Computed values

monoclinic YInN2 [No. 12], +1% uniaxial deformation along [100] by MACE-MPA-0 (machine-learned potential) => V/N 14.1 Å³ per atom
hexagonal TaP [No. 187] by DFT-PBE => V/N 15.9 Å³ per atom
AsF5 [I4/m], +0.8% biaxial strain in the (001) plane by r2SCAN+D4 => V/N 12.8 Å³ per atom; vs lab value: unstrained AsF5 (P63/mmc): volume = 15.42 Å³/atom (diffraction)
trigonal HgSiN2 [No. 156] by PET-MAD-S 1.6 (machine-learned potential) => V/N 12.3 Å³ per atom
InBP2 [P3m1] by DFT-PBEsol => V/N 17.7 Å³ per atom
trigonal Pb2CdCl6 [No. 156] by DFT (LDA) => V/N 26.2 Å³ per atom
ReSnS2Te2 [Imm2], +1% biaxial strain in the (100) plane by DFT-PBEsol => V/N 27.7 Å³ per atom
hexagonal FeHI [No. 194] by DFT (LDA) (remark: not the ground state) => V/N 17.4 Å³ per atom
tetragonal C3Si [No. 115] by PET-OMAD-S (machine-learned potential) => V/N 7.9 Å³ per atom
trigonal YScAlN3 [No. 156] by DFT-PBE => V/N 11.5 Å³ per atom
orthorhombic Sr2SI2 [No. 72] by DFT-PBE => V/N 40.8 Å³ per atom
trigonal ordered Hf0.75Zr0.25SSe [No. 156], +0.8% (0001) biaxial strain by PET-OMat-S+D3(BJ) (machine-learned potential) => V/N 23.3 Å³ per atom
tetragonal Pd3As [No. 82], +1% (001) biaxial strain by PET-MAD-S 1.6 (machine-learned potential) => V/N 15.4 Å³ per atom
orthorhombic Mg3PAs [No. 25], +3% (001) biaxial strain by DFT-PBEsol => V/N 23.7 Å³ per atom
orthorhombic Ga [No. 64] by r2SCAN+rVV10 => V/N 18.9 Å³ per atom; vs lab value: volume = 19.59 Å³/atom (diffraction)
orthorhombic LiNbO3 [No. 33] by DFT-PBEsol => V/N 10.5 Å³ per atom; vs lab value: LiNbO3 (R3c): volume = 10.63 Å³/atom (293 K, diffraction)